First-principles data

DFT (LDA) run on iridium lithium nitride (IrLi₃N) (Pm3̄m, No. 221) finished: calculated Eg = 0.0 eV
DFT-PBE run on B1 AlN, -3% biaxial strain in the (001) plane, other dimensions held (remark: without LO-TO splitting) finished: highest phonon wavenumber at q = 0 (without LO–TO splitting) = 561 cm⁻¹ [measured: AlN (F-43m): highest zone-centre phonon = 646 cm⁻¹ (film, infrared spectroscopic ellipsometry)]
PBE+U run on Sr₃Co₂O₅F₂ (I4/mmm, No. 139) finished: E_form = -2.6 eV/atom
DFT-r2SCAN run on alpha-Na₂MoO₄, -1% uniaxial strain along [001] finished: lowest zone-center optical phonon frequency (negative if imaginary) = 121.3 cm⁻¹, mean clamped-ion dielectric constant = 2.813, long-wavelength index of refraction (isotropic average) = 1.677, birefringence (ne − no) = -0.006 [measured: unstrained Na2MoO4 (Fd-3m): refractive index = 1.714 (powder, at 589 nm, grain immersion)]
PET-MAD-S 1.6 (machine-learned potential) run on Mg-In compound MgIn₃ (Pm3̄m, No. 221) finished: atomic volume = 24 A^3/atom
PET-OMat-S (machine-learned potential) run on ZrTaNbVC₄ (R3m, No. 160), +2% biaxial strain in the (0001) plane finished: atomic volume = 11 A^3/atom
DFT-PBE run on lithium silver aluminum nitride (Li₂AgAlN₂) (Pmn2₁, No. 31), at 3 GPa finished: maximum first-shell bond length around silver = 2.969 Å, ΔV/V0 = -2.908 %
DFT-r2SCAN run on LaScAl2O6 (P-3m1) finished: effective mass of electrons = 2.33 mₑ
DFT-PBEsol run on tungsten titanium oxide (WTiO₄) (Cmmm, No. 65), +0.5% uniaxial strain along [001] finished: atomic volume = 11 A^3/atom
DFT-PBEsol run on tetragonal perovskite BaTiO₃, -1% uniaxial strain along [100] (remark: without LO-TO splitting) finished: highest phonon wavenumber at q = 0 (without LO–TO splitting) = 526 cm⁻¹ [measured: unstrained BaTiO3 (P4mm): highest zone-centre phonon = 515 cm⁻¹ (single crystal, Raman)]
PET-OMAD-S (machine-learned potential) run on CdZn₄S₄Te (R3m, No. 160), -1% biaxial strain in the (0001) plane finished: energy relative to the unstrained structure = 1.615 meV atom⁻¹, mean in-plane stress σ∥ (positive = tensile) = -1.187 GPa
DFT-r2SCAN run on magnesium manganese oxide (MgMn₃O₇) (R3̄, No. 148) finished: highest spin moment of any atom = 2.930 Bohr magnetons